[DFT (r2SCAN)] RbNa2Pu2O7 [Cmcm]: hole effective mass along a = 2.1 m0, hole effective mass along the c axis = 11 m0, m_h* along b = 23 m0
[DFT (r2SCAN)] Ag2In8Sn [P-1]: elastic stiffness C45 = 0.1 GPa, elastic stiffness C46 = 0.4 GPa, elastic stiffness C56 = 1.5 GPa
[DFT (r2SCAN)] MgCo6Ga5 [Immm]: plasma energy ħω_p = 3.71 eV, v_F,rms = 5.03 ×10⁵ m/s, ρλ = 18.7 ×10⁻¹⁶ Ω m², lowest plasma frequency ω_p = 3.41 eV, maximum plasma frequency = 3.90 eV, resistivity × MFP along the best axis = 17.4 ×10⁻¹⁶ Ω m²
[r2SCAN shifted to the HSE06 gap + SOC] LiI [Fm-3m]: refractive index n (λ → ∞) = 2.03, high-frequency dielectric constant ε_∞ = 4.10, n(589 nm) = 2.09, V_d = 24, direct optical absorption onset E_onset at 1 μm⁻¹ = 5.09 eV, computed absorption onset relative to the band gap = 0.12 eV [observed: refractive index 1.96 (298 K, Eu-activated), electronic permittivity 3.8]
[DFT (r2SCAN)] TaV2Al4 [I4/mmm]: net spin moment = 0.00 μB/atom
[DFT (r2SCAN)] Nb3MoRu2 [Cmmm]: Nb 4d PDOS at E_F (states/eV/Nb atom) = 0.65, Mo 4d PDOS at E_F (states/eV/Mo atom) = 0.22, Ru 4d PDOS at E_F (states/eV/Ru atom) = 0.61
[r2SCAN+U] Ba2FeNbO6 [Fm-3m]: net spin moment = 0.00 μB/atom
[hybrid DFT (HSE06)] 2H-AgFeO2 [P63/mmc]: computed VBM–CBM gap = 2.55 eV [observed: AgFeO2 (3-layer polytype, R-3m): optical gap 1.82 eV (powder, diffuse reflectance)]
[DFT (r2SCAN)] Zr8Co3Zn [C222]: Zn magnetic moment = -0.03 μB
[DFT (r2SCAN)] InAlP2 [P-4m2]: r²SCAN bandgap excluding SOC = 1.91 eV [observed: In0.5Al0.5P (zincblende random alloy, F-43m): smallest direct gap 2.6 eV (film, low-temperature optical absorption)]
[hybrid DFT (HSE06)] Bi2CoFeO6 [P4mm]: maximum absolute local magnetic moment on Fe (atomic-sphere integration) = 3.74 μB, maximum absolute local magnetic moment on Co (atomic-sphere integration) = 2.83 μB, maximum absolute local magnetic moment on O (atomic-sphere integration) = 0.34 μB
[DFT (r2SCAN)] Rb2In3 [I4/mmm]: ab-plane hole mass = 0.81 m0, hole effective mass along the c axis = 2.6 m0
[DFT (r2SCAN)] Y3VCo8 [R3m]: bulk resistivity times mean free path along the axis where the product is largest = 22.3 ×10⁻¹⁶ Ω m², charge-current spin polarization P_j = 44 %
[r2SCAN+U] Rb4Fe2O5 [C2/c]: [101]-direction electron mass = 0.69 m0, electron effective mass along an axis tilted 2 degrees from [10−1] = 0.78 m0, effective electron mass in the b direction = 1.0 m0
[r2SCAN+rVV10] PbSn3Te4 [Cmmm]: B/G ratio = 1.49, compressional wave velocity = 3.55 km s⁻¹, shear wave velocity = 2.11 km s⁻¹, Debye sound velocity v_D = 2.34 km s⁻¹, Debye temperature (Θ_D) = 218 K, minimum phonon thermal conductivity = 0.43 W/(m K)
[DFT (r2SCAN)] Zr6FeCu [I4/mmm]: largest local spin moment inside an integration sphere = 1.68 μB